Simulation summary

Task: estimate the HSE06+D3 result for HT-CuCN (lattice parameters set to AgCN values) (remark: doubtful: it relaxed to a cell whose proportions differ from the given one's by over 8%).
Answer: computed Eg^dir 4.691 eV, hole conductivity effective mass (directional harmonic mean) 2.963 mₑ, Voigt–Reuss–Hill shear modulus 9.55 GPa, polycrystalline Young's modulus (Hill) 20.48 GPa, second-order elastic constant C11 5.78 GPa and second-order elastic constant C12 1.75 GPa

Q: What does evGW0@r2SCAN give for BaYLiSe3 [P2_1/m, No. 11]?
A: The computed Eg^dir is 2.762 eV.

Q: What does r2SCAN+D3(BJ) give for P4Se2S3 [C2/c, No. 15]?
A: The computed Eg^dir is 1.011 eV.

Task: estimate the HSE06 hybrid DFT result for In2Ga3Al3As8 [P3m1, No. 156] ((10-10) biaxial strain, ε = -2.4%).
Answer: computed Eg^dir 1.021 eV

Q: What does optB86b-vdW give for Ce2TiO6 [P-3m1, No. 164]?
A: The computed Eg^dir is 1.090 eV.

Task: estimate the r2SCAN+D3(BJ) result for 3R-MoS2 [R3m, No. 160] (under +1.5% shear between [1-100] and [0001]).
Answer: computed Eg^dir 1.807 eV

Q: What does HSE06 hybrid DFT give for cristobalite-type GeO2 [P4_12_12, No. 92] (under +3.6% shear between [100] and [001])?
A: The computed Eg^dir is 5.524 eV, the hole conductivity effective mass (directional harmonic mean) is 2.852 mₑ, the elastic strain energy is 3.003 meV atom⁻¹ and the τ is 1.712 GPa.
In experiments on unstrained GeO2 (rutile, P42/mnm), the band gap is 4.68 eV (10 K, optical absorption).

Task: estimate the r2SCAN+D3(BJ) result for C4H10N4O2 [P-1] (at 4 GPa) (remark: doubtful: the cell isn't fully relaxed).
Answer: computed Eg^dir 5.372 eV